DFT results

formula; space group; theory; remark; magnetization M [μB per atom]; experiment
pyrite-type manganese ditelluride; Pa3̄, cubic; PBE; in its own antiferromagnetic order; 0.00; -
L12 Fe₃Pt; Pm3̄m, cubic; PBEsol; in its own antiferromagnetic order; 0.00; saturation moment per atom = 2.2 μB (Cu3Au (L1_2) type, ordered, extrapolated to 0 K, magnetization)
FeGeH₆O₆; P1, triclinic; r²SCAN+D3; D3 may have made this false; 0.14; -
FeI2; P-3m1; PBE+D3; "D3 may have made this false; in its own antiferromagnetic order"; 0.00; -
niobium iron antimonide; F4̄3m, cubic; BLYP; -; 0.00; -
chalcopyrite copper iron sulfide; -; BLYP; in its own antiferromagnetic order; 0.00; -
As₂EuIn₂; P6₃/mmc, hexagonal; RPBE; -; 1.40; saturation moment per atom = 1.4 μB (hexagonal, single crystal, in a saturating field, 5 K, SQUID magnetisation)
calcite-type iron borate; -; BLYP; in its own antiferromagnetic order; 0.00; -
rock-salt cerium nitride; -; HSE06+D3; -; 0.49; -
NaMnF3; Pnma; PBE0; in its own antiferromagnetic order; 0.00; -
cerium dialuminide; Fd3̄m, cubic; HSEsol; -; 0.43; -
mercury chromium sulfide; Fd3̄m, cubic; revTPSS; -; 0.86; saturation moment per atom = 0.757 μB (spinel, 4 K)
cubic perovskite thallium manganese chloride; Pm3̄m, cubic; r²SCAN+D3; "D3 may have made this false; in its own antiferromagnetic order"; 0.00; -
cobalt tantalate; P4₂/mnm, tetragonal; HSEsol; in its own antiferromagnetic order; 0.00; -
C15 Co₂Ta; -; r²SCAN+D4; -; 1.04; -
half-Heusler titanium cobalt antimonide; -; r²SCAN+D4; -; 0.00; -
alpha-cobalt(II) iodide; P3̄m1, trigonal; revPBE; "it relaxed far from the starting structure; in its own antiferromagnetic order"; 0.00; -
pyrite-type rhodium diselenide; -; SCAN; -; 0.00; -
vanadium(III) oxychloride; Pmmn, orthorhombic; r2SCAN; in its own antiferromagnetic order; 0.00; -
EuGeK₂Se₅; P2₁/c, monoclinic; PBE0; -; 0.78; -
filled skutterudite CeFe₄P₁₂; -; vdW-DF-cx; -; 0.00; -
A15 IrTi₃; -; PBE0; -; 0.04; -
Eu9MgB20O41S2; P63/m; BLYP; -; 0.78; -
cesium; Im3̄m, cubic; PBE+D3; -; 0.00; -
1T-chromium ditelluride; P3̄m1, trigonal; HSEsol; in its own antiferromagnetic order; 0.00; saturation moment per atom = 0.7 μB (magnetisation)
europium hexaboride; Pm3̄m, cubic; PBE; -; 0.98; net moment = 1 μB/atom
β-Ti3Au; Pm-3n; PBE; -; 0.00; -
C15 Cr₂Nb; -; BLYP; -; 0.00; -
CsCl-type HfRu; -; r²SCANh; -; 0.00; -
Mn5Si3O12; Ia-3d; revPBE; -; 0.15; -
ureyite (CrNaO₆Si₂); -; vdW-DF3-opt2; in its own antiferromagnetic order; 0.00; -
Pt₂Tm; Fd3̄m, cubic; r²SCAN0; 4f moments left out; 0.09; -